HSE06 with spin-orbit coupling gives stannite Cu2ZnGeS4 (space group I-42m) an E<sub>inv</sub> (HSE06, negative for inverted bands) of 1.60 eV, a bandgap calculated using HSE06 with SOC of 1.60 eV and a HSE06 topologically non-trivial gap of 0.00 eV.
DFT (r2SCAN) predicts that monoclinic Au5 Ca4 Ge3 (space group Pm, #6) has a second-highest principal plasma energy divided by the highest of 0.91, a solar absorptance α<sub>s</sub> (flat surface) of 46 %, a daylight transmittance at a film thickness of 10 nm of 29 %, a plasmonic quality factor −ε<sub>1</sub>/ε<sub>2</sub> at 633 nm of 0.00, an optical reflectivity at a wavelength of 633 nm of 46 % and a reflectance contrast between polarisations at 633 nm of 8 points.
r²SCAN+rVV10 predicts that trigonal Sb3 Te2 (space group P-3m1, #164) has a cell volume per atom of 32 A^3/atom.
r²SCAN+U predicts that monoclinic Fe1 O3 Ti1 (space group Cc, #9) has a frequency of the softest optical mode at the Brillouin-zone center of 170 1/cm.
DFT (r2SCAN) gives MnP-type IrSi (space group Pnma, #62) an elastic shear modulus of 96 GPa and a modulus of elasticity of 252 GPa.
r²SCAN+rVV10 gives Ca3SbP (space group Pm-3m) a heat of formation of -1.2 eV atom⁻¹.
hybrid DFT (HSE06) predicts that monoclinic Bi1 Ca1 La1 O6 Sr1 (space group Pc, #7) (temperature: 300) has a lattice thermal cond. κ<sub>latt</sub> ∥ c (T = 300 K, HSE06, Boltzmann eq.) of 2.21 W/m-K.
DFT (r2SCAN) predicts that orthorhombic Bi2 Sc5 (space group Cmcm, #63) has a second-highest principal plasma energy divided by the highest of 0.97, a solar absorptance α<sub>s</sub> (flat surface) of 55 %, a daylight transmittance at a film thickness of 200 nm of 0.00 %, a plasmonic quality factor −ε<sub>1</sub>/ε<sub>2</sub> at 555 nm of 0.00, an optical reflectivity at a wavelength of 555 nm of 37 % and a reflectance contrast between polarisations at 555 nm of 3 points.
DFT (r2SCAN) gives TaVP (space group Pnma) a crystal density of 10.55 g/cm³, a decomposition energy ΔE<sub>d</sub> (compound minus competing phases) of -54 meV/atom, an energy of cohesion of 6.25 eV atom⁻¹ and a DOS at E<sub>F</sub> of 0.57 per eV per atom.
DFT (r2SCAN) gives hexagonal Nb5 Si3(11-22) surface (space group P6<sub>3</sub>/mcm, #193) an E<sub>vac</sub> − E<sub>F</sub> of 4.1 eV.
hybrid DFT (HSE06) predicts that GeSb2O5 (space group C2/c) has a heat of formation of -1.4 eV atom⁻¹.
DFT (r2SCAN) predicts that tetragonal Ca2 Cu1 Li1 N2(101) surface (space group P4<sub>2</sub>/mnm, #136) has a surface formation energy of 1.2 J/m².
strained cells' levels (r²SCAN, without spin-orbit coupling) gives tetragonal Ga1 Na1 Te2 (space group I4/mcm, #140) a hole deformation potential Ξ<sub>h</sub> of 1.4 eV.
r²SCAN-L predicts that tetragonal Cu1 P1 S3 (space group P4<sub>2</sub>/mnm, #136) has a mean ³¹P NMR shielding constant of 248 ppm and a site-to-site spread in the nuclear shielding of phosphorus-31 of 0 ppm.
DFT (r2SCAN) predicts that Sr3V2O8 (space group R-3m) has a heat of formation of -3.1 eV atom⁻¹.
r²SCAN+rVV10 gives Ag7Sn (space group Fm-3m) a cell volume per atom of 18 A^3/atom.
hybrid DFT (HSE06) gives spiroffite (Mn<sub>2</sub>Te<sub>3</sub>O<sub>8</sub>) a calculated minimum direct energy gap of 3.65 eV.
DFT (r2SCAN) gives cubic KAlO<sub>2</sub>(111) surface an ionisation energy of 3.6 eV.
strained cells' stresses (r²SCAN) gives tetragonal Be1 Mg1 Sb4 Si2 (space group I-4, #82) a longitudinal (P-wave) modulus fed into AMSET of 95 GPa.
DFT (r2SCAN) predicts that Fe4Co8Ga3Ge (space group R-3m) has a calculated electronic band gap of 0.0 eV.
DFT (r2SCAN) gives rhombohedral Ce1 La1 N2 (space group R-3m, #166) an elastic shear modulus of 73 GPa and a modulus of elasticity of 183 GPa.
DFT (r2SCAN) predicts that tetragonal Ag1 Ba1 O2(201) surface (space group P4/mmm, #123) has a surface formation energy of 0.8 J/m².
DFT (r2SCAN) gives Zr2Be2Zn (space group P4/mbm) (spin-orbit: if heavy) a ρ(300 K) for 8 nm × 8 nm wire (r2SCAN, SOC-corrected where applicable) of 98.1 micro-ohm cm.
r²SCAN0 predicts that Hf2TiO6 (space group P21/c) has a cell volume per atom of 11 A^3/atom.
DFT (r2SCAN) gives orthorhombic Ba1 Cu1 La1 S3 (space group Pnma, #62) (temperature: 300) a phonon thermal conductivity along the c axis at room temperature from r2SCAN Boltzmann transport calculations of 1.70 W/m-K.
DFT (r2SCAN) gives monoclinic N4 Sc3 Zr2(30-1) surface (space group C2/m, #12) a surface formation energy of 1.5 J/m².
hybrid DFT (HSE06) gives orthorhombic Cu1 Lu1 Se3 Sr1 (space group Cmcm, #63) a calculated minimum direct energy gap of 2.18 eV.
r²SCAN+rVV10 gives hexagonal BN an incompressibility of 145 GPa. In experiments on it, the bulk modulus is 25.6 GPa (hexagonal layered, AA' stacking).
DFT (r2SCAN) predicts that TbBS3 (space group Pna21) has a crystal density of 4.58 g/cm³ and a decomposition energy ΔE<sub>d</sub> (compound minus competing phases) of 15 meV/atom.
an optimally tuned hybrid (PBE-based, with a spin-orbit correction) predicts that Ba(SH)I (space group P63mc) has a calculated direct–fundamental bandgap difference (optimally tuned hybrid functional) of 0.20 eV.
r²SCAN+rVV10 gives Li2C2 (space group Immm) a heat of formation of -0.1 eV atom⁻¹. Experimentally, it has a formation enthalpy of -59.4 kJ/mol (298 K).
r²SCAN+DMFT at 600 K with a fixed double counting predicts that B2 FeCo (space group Pm-3m, #221) (double counting: fixed, bands: r2scan, kelvin: 600) has a change in resistivity ρ on lowering the assumed scattering rate from Γ to Γ/10 of 9 %, a paramagnetic PF (DMFT, 600 K) of 0.2 μW/(cm K²) and a κ<sub>el</sub> (DMFT, PM phase, T = 600 K) of 18.5 W/m-K.